formula & space group & case & functional & remark & result & measured \\
\hline
Ga$_3$AlPSb$_3$ & P3m1, No. 156 & - & DFT (PBE) & - & theoretical density 4.729 g/cm3; mean distance to the closest neighbouring atom 2.575 Å; lattice parameter a 4.268 Å; c-axis length 14.08 Å; mean distance d$_{avg}$ of the 4 nearest atoms from the P site 2.518 Å & - \\
Ta$_3$Ru$_3$Ge$_2$Si & P$\bar{6}$, No. 174 & - & MACE-MPA-0 (machine-learned potential) & - & isotropic shear modulus μ (Hill approximation) 68.90 GPa; Young's modulus E in the Hill approximation 187.7 GPa; elastic constant C$_{11}$ 319.7 GPa; elastic constant C$_{12}$ 196.8 GPa; elastic constant C$_{13}$ 190.5 GPa; elastic constant C$_{33}$ 261.1 GPa & - \\
In$_5$GaAsP$_2$Sb$_3$ & Pm, No. 6 & - & DFT (PBEsol) & - & lattice parameter a 7.575 Å; lattice parameter b 4.343 Å; c-axis length 10.70 Å; theoretical density 5.406 g/cm3; mean distance to the closest neighbouring atom 2.607 Å; interaxial angle β in the conventional cell 90.06 degrees & - \\
ScBiSe$_2$Te & - & two-dimensional (2D) nanosheet & r2SCAN meta-GGA & doubtful & conduction band minimum below the vacuum level 4.75 eV & - \\
LiGaO$_2$ (lithium gallate) & P4/mmm, No. 123 & - & LAK & - & hole conductivity effective mass (directional harmonic mean) 1.293 m_0 & - \\
MnCoNiSi & F$\bar{4}$3m, No. 216 & - & r2SCAN meta-GGA & - & total magnetic moment per atom 1.47 Bohr magnetons per atom & - \\
InGa$_2$P$_3$ & I$\bar{4}$m2, No. 119 & biaxially strained by +0.75% in the (110) plane & PET-OMat-S (machine-learned potential) & - & elastic strain energy 0.913 meV/atom; average in-plane stress (tensile positive) 0.834 GPa & - \\
ZrVF6 & I4/mmm & - & PW91 & - & total magnetic moment per atom 0.00 Bohr magnetons per atom & - \\
Fe$_4$Co$_5$Pt & Cmmm, No. 65 & - & EAM (force field) & - & isotropic shear modulus μ (Hill approximation) 67.89 GPa; Young's modulus E in the Hill approximation 182.7 GPa & - \\
TaVO$_5$ & P2/m, No. 10 & - & MACE-MPA-0 (machine-learned potential) & - & volume per atom 13.2 A^3/atom & TaVO5 (Pnma): volume 16.19 Å³/atom (diffraction) \\
Sc$_2$Ta$_2$GaAs & F222, No. 22 & biaxially strained by +0.8% in the (010) plane & DFT (PBE) & - & lattice parameter a 5.324 Å; lattice parameter b 8.864 Å; c-axis length 9.388 Å; theoretical density 8.943 g/cm3; mean distance to the closest neighbouring atom 2.743 Å; shortest bond length from As to its first coordination sphere 2.662 Å & - \\
C15 NbCr$_2$ & - & biaxially strained by +2% in the (111) plane & PET-OMat-S (machine-learned potential) & - & elastic strain energy 9.029 meV/atom; average in-plane stress (tensile positive) 5.202 GPa & - \\
LaSc$_3$O$_6$ & P3m1, No. 156 & at the lattice parameters of LaY$_3$O$_6$ & r2SCAN meta-GGA & - & electron effective mass m* 1.12 m_0 & - \\
NaCl-type tin selenide & - & - & DFT (PBE) & - & volume per atom 28.2 A^3/atom & volume 27.27 Å³/atom (diffraction) \\
LaYO3 & P-3m1 & +3% biaxial strain in the (0001) plane & PBE0@PBE & - & theoretical band gap 6.33 eV & - \\
SnPt$_2$S$_2$Te$_3$Se & - & two-dimensional (2D) nanosheet & PBE0@PBE & doubtful & IP 6.07 eV & - \\
B1 potassium chloride & - & under 4 GPa pressure & r2SCAN meta-GGA & - & volume per atom 26.9 A^3/atom & KCl (Fm-3m) at ambient pressure: volume 30.94 Å³/atom (diffraction) \\
LaBiTi$_2$O$_6$ & P4/mmm, No. 123 & - & PET-OMat-S (machine-learned potential) & - & volume per atom 12.6 A^3/atom & - \\
Zn$_3$As$_2$ (zinc arsenide) & Pn$\bar{3}$m, No. 224 & under 3 GPa pressure & DFT (PBEsol) & - & lattice parameter a 5.758 Å; theoretical density 6.019 g/cm3; mean distance to the closest neighbouring atom 2.493 Å; shortest bond length from As to its first coordination sphere 2.493 Å; longest As bond length in the first coordination shell 2.493 Å; volumetric strain -3.945 % & Zn3As2 (Pn-3m) at ambient pressure: a = 5.81 Å (diffraction); Zn3As2 (tetragonal) at ambient pressure: density 5.58 g/cm³ \\
LiNbO3 & R3c & at 12 GPa & HSE06@PBE & - & theoretical band gap 5.59 eV & LiNbO3 (R3c) at ambient pressure: optical gap 3.8 eV (optical absorption) \\
trigonal lithium hexafluorozirconate & - & - & DFT (PBE) & doubtful & electron effective mass m* 5.03 m_0 & - \\
Lu$_8$O$_8$STe$_3$ & P4/mmm, No. 123 & - & MACE-MPA-0 (machine-learned potential) & - & volume per atom 17.1 A^3/atom & - \\
In$_2$GaAlS$_6$ & R3, No. 146 & - & r2SCAN meta-GGA & - & electron effective mass m* 0.13 m_0 & - \\
V$_2$W$_3$C$_2$N$_3$ & Pm, No. 6 & biaxially strained by +3% in the (001) plane & DFT-LDA & - & theoretical band gap 0.00 eV & - \\
TlBiS2 & R-3m & - & DFT (PBEsol) & - & lowest zone-centre optic mode frequency (negative when imaginary) 43.81 cm⁻¹ & - \\
rocksalt tin telluride & Fm$\bar{3}$m, No. 225 & - & DFT-LDA & - & volume per atom 30.5 A^3/atom & volume 31.11 Å³/atom (diffraction) \\
ZnGa$_2$S$_2$Se$_2$ & C2, No. 5 & - & DFT (PBEsol) & - & theoretical direct band gap 1.751 eV & - \\
Li$_3$Cu$_3$PAs & P3m1, No. 156 & uniaxially strained by +1% along [1$\bar{1}$00] & DFT (PBEsol) & - & lattice parameter a 4.091 Å; c-axis length 7.449 Å; theoretical density 4.922 g/cm3; mean distance to the closest neighbouring atom 2.394 Å; shortest bond length from As to its first coordination sphere 2.386 Å; longest As bond length in the first coordination shell 2.738 Å & - \\
NaMg$_4$LaSb$_4$ & P2/m, No. 10 & at the lattice parameters of NaMg$_4$LaBi$_4$ & r2SCAN meta-GGA & - & electron effective mass m* 0.37 m_0 & - \\
La$_2$Pd$_2$Cd & P4/mbm, No. 127 & - & rSCAN & doubtful & density of states within about 0.2 eV of the Fermi energy 0.666 states/eV per atom & - \\
HfZrO$_4$ (HZO) & R$\bar{3}$m, No. 166 & - & DFT (PBE) & - & hole conductivity effective mass (directional harmonic mean) 0.717 m_0 & - \\
SrScCu10 & P6/mmm & +1.5% uniaxial strain along [0001] & DFT (PBE) & - & average lateral strain -0.460 % & - \\